strontium copper tungstate (I4/mmm) by HSE06 hybrid DFT -> sizes of the largest moments within atomic spheres (Cu) 0.79 μB [observed: Sr2CuWO6 (I4/m): ordered moment 0.57 μB (for Cu, 3 K, high-flux neutron powder diffraction)]
Na2OsO5(O2) (P21) by HSE06 hybrid DFT -> sizes of the largest moments within atomic spheres (O) 0.57 μB